Calculated properties

CsLiMgO2 (space group C2/m)
functional: BEEF-vdW
computed E_gap: 3.4 eV

tetragonal Cu3AsS4
functional: HISS
remark: doubtful
computed E_gap: 1.1 eV
lab value: band gap = 1.2 eV

NiCu2W (space group P4/mmm)
functional: HSE06
computed E_gap: 0.0 eV

GaAsS4 (space group I-4), keeping the InAsS4 lattice
functional: HSE06
computed E_gap: 3.1 eV

Al6PdLu2 (space group P-3m1)
functional: HSE06
computed E_gap: 0.0 eV

InTi2ZrC (space group P4/mmm)
functional: WC
computed E_gap: 0.0 eV

Sr4Ba3O7 (space group Immm), -3.6% uniaxial deformation along [001], cell otherwise fixed
functional: PBEsol0+SOC
computed E_gap: 4.3 eV

Al4MgAs4Se (space group R3m)
functional: HSE06
computed E_gap: 2.1 eV

Ca3Sr3GeO8 (space group C2/m), biaxial ε∥ = +3%, (001) plane
functional: LDA
computed E_gap: 1.8 eV

LuMgPO (space group R-3m)
functional: TASK
computed E_gap: 3.2 eV

Mg2CdHgSe4 (space group I-4)
functional: PBEsol+D3
computed E_gap: 1.3 eV

cooperite (platinum(II) sulfide)
functional: rSCAN
computed E_gap: 0.7 eV
lab value: optical gap = 0.8 eV (298 K)

Ag2ScInS4 (space group I-4)
functional: HSE06
computed E_gap: 2.6 eV

InTi2 (space group P63/mmc)
functional: HSE06
computed E_gap: 0.0 eV

CuHfSc4 (space group P4/mmm)
functional: LDA
computed E_gap: 0.0 eV

Al3InMg2O8 (space group R-3m)
functional: PBEsol
computed E_gap: 3.5 eV

Ba2HFCl2 (space group P-4m2), keeping the Sr2HFCl2 lattice
functional: HSE06
computed E_gap: 4.7 eV

InLu3S (space group Pm-3m), keeping the Sc3InS lattice
functional: MS-PBEl
computed E_gap: 0.0 eV

LiNbO3-type zinc metatitanate
functional: DD-r²SCANH
computed E_gap: 5.0 eV
lab value: ZnTiO3 (R-3): band gap = 3.1 eV

Al3NPAs (space group P3m1)
functional: vdW-DF2
computed E_gap: 0.0 eV

Sn3GeSe4 (space group Pm), -1.5% axial strain in the [010] direction
functional: LDA
computed E_gap: 0.4 eV

HgZn2Se3 (space group C2)
functional: HSE06
computed E_gap: 1.5 eV

B2NP (space group P3m1), biaxial ε∥ = -1.5%, (11-20) plane
functional: mBJ
computed E_gap: 1.3 eV

In2NP (space group P3m1), biaxial ε∥ = +0.75%, (0001) plane
functional: HSEsol
computed E_gap: 0.0 eV

HfSn2 (space group I4/mmm), on the lattice of NbSn2
functional: HISS
computed E_gap: 0.0 eV

Hf2CS (space group R-3m), keeping the Hf2CSe lattice
functional: HSE06
computed E_gap: 0.0 eV

ZnNaSeH (space group R-3m)
functional: r²SCAN
computed E_gap: 2.8 eV

Ca6Se3S2 (space group C2/m)
functional: r²SCAN
computed E_gap: 0.5 eV

Ga6ScAlO12 (space group R-3)
functional: HSE06
computed E_gap: 4.7 eV

Pt3SrO6 (space group Cmmm)
functional: r²SCAN
remark: doubtful: the gap is so narrow that the bands may be crossed or inverted
computed E_gap: 0.1 eV

Al5Hf (space group Cmmm)
functional: HSE06
computed E_gap: 0.0 eV

lithium oxide (space group P42/mnm), -0.75% axial strain in the [100] direction
functional: HSE06
computed E_gap: 5.2 eV
lab value: unstrained Li2O (Fm-3m): optical gap = 6.6 eV (optical absorption)